Calculated properties

* B1-MoN (space group Fm-3m): AM05 density of states within about 0.4 eV of the Fermi energy 0.780 states/eV per atom, ω_max(Γ) of the simulation cell 411.6 cm^-1
* InHgPdBa (space group R3m, #160): PET-MAD-S 1.6 (machine-learned potential) C44 15.48 GPa, polycrystalline Poisson's ratio ν (Hill average) 0.358, aggregate compressional wave velocity VP 2.903 km s⁻¹, transverse wave speed cT in a polycrystalline solid 1.364 km s⁻¹, Debye temperature ΘD from the average sound velocity 149.0 K
* MoNbSeTe₃ (space group P3m1, #156), (0001)-plane biaxial strain: +3%: rVV10 (remark: doubtful: two programs disagree under rVV10) density of states within about 0.2 eV of the Fermi energy 0.467 states/eV per atom
* dizirconium carbide (space group R3̄m, #166): DFT (r2SCAN) density of states within about 0.2 eV of the Fermi energy 0.552 states/eV per atom, average band velocity magnitude at EF 3.941 10⁵ m/s, VRH shear modulus G 65.16 GPa, Young's modulus E in the Hill approximation 166.3 GPa, C11 279.2 GPa, C12 67.10 GPa
* Sr₂BaO₃ (space group Cmcm, #63): mBEEF directionally averaged hole effective mass (harmonic mean) 0.949 m_0, alloy formation enthalpy from the P63/mmc parent compounds BaO and SrO 15.27 meV per atom
* Ga₃ZrHf₅N₃ (space group Cm, #8): PET-OMAD-S (machine-learned potential) formation energy -1.22 eV per atom
* MnFeB2 (space group Amm2), +4.5% biaxial strain in the (001) plane, other dimensions held: DFT (PBEsol) lowest q = 0 optical phonon frequency ν_opt (minus sign if imaginary) 216.9 cm^-1
* Ga₅PAs₃Sb (space group Imm2, #44): LAK calculated bandgap 1.10 eV
* magnesium orthosilicate (space group P3̄m1, #164): DFT (r2SCAN) unit cell dimension a 5.925 angstrom, unit-cell parameter c 4.774 angstrom, density 3.219 g/cm3, average nearest-neighbor distance 1.767 angstrom, minimum distance from Si to its nearest neighbors 1.616 angstrom, largest Si–ligand distance in the first coordination shell 1.656 angstrom [experiment: Mg2SiO4 (forsterite, Pnma): density = 3.21 g/cm³ (given as specific gravity)]
* Zn₄Mg₃Se₇ (space group R3, #146): DFT (r2SCAN) lowest q = 0 optical phonon frequency ν_opt (minus sign if imaginary) 71.21 cm^-1
* MgSr₄Se₅ (space group R3̄m, #166): mTASK calculated bandgap 4.04 eV
* Zn₃Rh₂IrZr₃ (space group P6̄2m, #189): r²SCAN+rVV10 density of states within about 0.2 eV of the Fermi energy 0.743 states/eV per atom
* SrAuAs (space group P63/mmc): r²SCAN+rVV10 formation energy -1.06 eV per atom
* Zn₂Zr (space group P6₃/mmc, #194): optB86b-vdW average volume per atom 16.9 Å^3/atom [experiment: Zn2Zr (Fd-3m): volume = 16.86 Å³/atom (diffraction)]
* hafnium diantimonide (space group I4/mcm, #140): hybrid DFT (HSE06) C33 140.7 GPa, C44 46.33 GPa, polycrystalline Poisson's ratio ν (Hill average) 0.274, aggregate compressional wave velocity VP 4.137 km s⁻¹, transverse wave speed cT in a polycrystalline solid 2.307 km s⁻¹, Debye temperature ΘD from the average sound velocity 266.6 K
* GaInB₂N₄ (space group I4̄2m, #121), (110)-plane biaxial strain: +1.6%: vdW-DF2 energy relative to the unstrained structure 6.748 meV per atom, mean biaxial stress (tension positive) 6.863 GPa